Calculated properties

We ran hybrid DFT (HSE06) on Ir2Ni4In2BC (I4/mmm) and found that its electronic DOS in a window of about ±0.4 eV centered on the Fermi energy is 0.347 states/eV per atom, its max. Γ phonon freq. (computed cell) is 885.4 cm-1 and its energy relative to the composition-weighted average of IrNi₂InB and IrNi₂InC in their P4/mmm forms is 6.018 meV/atom.
When Be₂TeO (No. 115) is calculated with DFT (r2SCAN), the electronic DOS in a window of about ±0.4 eV centered on the Fermi energy is 0.097 states/eV per atom.
We ran hybrid DFT (HSE06) on Zr₂VN₃ (No. 12) and found that its electronic DOS in a window of about ±0.4 eV centered on the Fermi energy is 0.150 states/eV per atom, its DOS spin polarization near EF is -37.26 % and its maximum site-projected spin moment is 2.111 μB.
We ran DFT (PBEsol) on MnTe (F-43m) and found that its electronic DOS in a window of about ±0.4 eV centered on the Fermi energy is 0.683 states/eV per atom, its DOS spin polarization near EF is -64.91 %, its max. Γ phonon freq. (computed cell) is 186.2 cm-1 and its maximum site-projected spin moment is 4.410 μB. Measurements on MnTe (NiAs type, P63/mmc) find an ordered moment of 5 μB (for Mn).
When GdLuCo₂Si₂ (No. 74) is calculated with LDA+U, the electronic DOS in a window of about ±0.4 eV centered on the Fermi energy is 0.802 states/eV per atom, the DOS spin polarization near EF is 9.25 % and the maximum site-projected spin moment is 6.981 μB.
When CaLaFe₂C₂ (No. 74) is calculated with DFT (r2SCAN), the electronic DOS in a window of about ±0.4 eV centered on the Fermi energy is 0.833 states/eV per atom, the max. Γ phonon freq. (computed cell) is 595.4 cm-1 and the energy relative to the composition-weighted average of CaFeC and LaFeC in their P4/nmm forms is 14.30 meV/atom.
When BaAu2AgZn2 (C2/m) is calculated with DFT (PBEsol), the electronic DOS in a window of about ±0.4 eV centered on the Fermi energy is 0.362 states/eV per atom and the max. Γ phonon freq. (computed cell) is 178.8 cm-1.
When Ti4Cd (Fmmm) is calculated with r2SCAN+SOC, the electronic DOS in a window of about ±0.4 eV centered on the Fermi energy is 1.090 states/eV per atom.
We ran hybrid DFT (HSE06) on Zr₄Ta (No. 2) (remark: doubtful: it relaxed to a cell whose proportions differ from the given one's by over 8%) and found that its electronic DOS in a window of about ±0.4 eV centered on the Fermi energy is 1.052 states/eV per atom.
When Ba2MgCdAu4Zn4 (C2/m) (on the lattice of Ba2MgInAu4Zn4) is calculated with vdW-DF3-opt1, the electronic DOS in a window of about ±0.4 eV centered on the Fermi energy is 0.452 states/eV per atom.
We ran BEEF-vdW on MgHgIrCu₃ (No. 160) and found that its electronic DOS in a window of about ±0.4 eV centered on the Fermi energy is 0.432 states/eV per atom and its energy relative to the composition-weighted average of Mg₂IrCu₃ and Hg₂IrCu₃ in their R-3m forms is -29.93 meV/atom.
We ran AM05 on ZrPd₄Pt₄ (No. 8) and found that its electronic DOS in a window of about ±0.4 eV centered on the Fermi energy is 0.901 states/eV per atom.
When CrAu₄ (No. 12) (+4.5% (001) biaxial strain) is calculated with vdW-DF-C09, the electronic DOS in a window of about ±0.4 eV centered on the Fermi energy is 0.472 states/eV per atom and the maximum site-projected spin moment is 3.602 μB. Experiment gives unstrained CrAu4 (Au4X structure, I4/m) an ordered moment of 3.2 μB (for Cr, literature magnetic measurement).
We ran DFT (PBEsol) on ordered Hf₀.₅Ti₁.₅N (No. 74) and found that its electronic DOS in a window of about ±0.4 eV centered on the Fermi energy is 0.496 states/eV per atom.
We ran hybrid DFT (HSE06) on ordered In₀.₂₅Ga₀.₂₅Al₀.₅Sb₀.₇₅As₀.₂₅ (No. 8) and found that its electronic DOS in a window of about ±0.4 eV centered on the Fermi energy is 0.387 states/eV per atom.
When Sc₃Ir₃Co₃Al₂In (No. 44) is calculated with r2SCAN+rVV10, the electronic DOS in a window of about ±0.4 eV centered on the Fermi energy is 0.316 states/eV per atom and the energy relative to the composition-weighted average of ScIrCoAl and ScIrCoIn in their F-43m forms is 4.319 meV/atom.
When NbWMo₂Si₈ (No. 123) is calculated with LDA (VWN), the electronic DOS in a window of about ±0.4 eV centered on the Fermi energy is 0.203 states/eV per atom.
We ran optB88-vdW on TaRh₂Al₃ (No. 123) and found that its electronic DOS in a window of about ±0.4 eV centered on the Fermi energy is 0.367 states/eV per atom.
We ran r2SCAN+rVV10 on HfZrTiTe₆ (No. 149) and found that its electronic DOS in a window of about ±0.4 eV centered on the Fermi energy is 0.375 states/eV per atom.
We ran DFT (r2SCAN) on Ca₂Co₄B₄ON (No. 65) (-2.4% uniaxial deformation along [100]) and found that its electronic DOS in a window of about ±0.4 eV centered on the Fermi energy is 0.480 states/eV per atom, its E(ε) − E(0) is 6.329 meV/atom and its uniaxial normal stress (compression negative) is -8.604 GPa.
When Rh₅Co (No. 123) is calculated with DFT (LDA), the electronic DOS in a window of about ±0.4 eV centered on the Fermi energy is 1.424 states/eV per atom and the maximum site-projected spin moment is 1.271 μB.
When V₂Ru₂Pt₃Au (No. 69) is calculated with DFT (PBEsol), the electronic DOS in a window of about ±0.4 eV centered on the Fermi energy is 0.975 states/eV per atom, the DOS spin polarization near EF is 28.35 %, the Hill shear modulus is 142.7 GPa, the Young's modulus (Voigt–Reuss–Hill average) is 365.2 GPa, the max. Γ phonon freq. (computed cell) is 244.5 cm-1 and the maximum site-projected spin moment is 0.601 μB.
We ran DFT (PBEsol) on Lu3BiO3 (C2/m) and found that its electronic DOS in a window of about ±0.4 eV centered on the Fermi energy is 0.131 states/eV per atom and its max. Γ phonon freq. (computed cell) is 545.5 cm-1.
When TiNb₃S₅Se₃ (No. 156) is calculated with r2SCAN+rVV10, the electronic DOS in a window of about ±0.4 eV centered on the Fermi energy is 0.484 states/eV per atom, the Hill shear modulus is 25.25 GPa, the Young's modulus (Voigt–Reuss–Hill average) is 63.37 GPa, the single-crystal elastic constant C11 is 143.7 GPa, the single-crystal elastic constant C12 is 35.07 GPa and the single-crystal elastic constant C13 is 11.54 GPa.
We ran DFT (LDA) on Sc2AlGa (Amm2) and found that its electronic DOS in a window of about ±0.4 eV centered on the Fermi energy is 0.962 states/eV per atom.
We ran rVV10 on Sc₃C₂ (No. 12) and found that its electronic DOS in a window of about ±0.4 eV centered on the Fermi energy is 0.434 states/eV per atom.
When Cu3Ni3Sn2 (Fmmm) is calculated with vdW-DF2, the electronic DOS in a window of about ±0.4 eV centered on the Fermi energy is 0.592 states/eV per atom.
When Y₃GeTe₂ (No. 12) is calculated with DFT (PBEsol), the electronic DOS in a window of about ±0.4 eV centered on the Fermi energy is 0.337 states/eV per atom.
When VAu5 (Amm2) is calculated with DFT (PBEsol), the electronic DOS in a window of about ±0.4 eV centered on the Fermi energy is 0.731 states/eV per atom, the DOS spin polarization near EF is 30.35 %, the max. Γ phonon freq. (computed cell) is 201.2 cm-1 and the maximum site-projected spin moment is 1.647 μB.
When indium antimonide (No. 63) (+3.6% (010) biaxial strain) is calculated with DFT (r2SCAN), the electronic DOS in a window of about ±0.4 eV centered on the Fermi energy is 0.410 states/eV per atom, the E(ε) − E(0) is 15.16 meV/atom and the average in-plane normal stress (+ tensile, − compressive) is 2.187 GPa.
We ran DFT (LDA) on Ag6CuNiIn4 (Cm) (remark: doubtful) and found that its electronic DOS in a window of about ±0.4 eV centered on the Fermi energy is 0.333 states/eV per atom.
We ran DFT (LDA) on Ta₄WRu (No. 123) and found that its electronic DOS in a window of about ±0.4 eV centered on the Fermi energy is 0.589 states/eV per atom.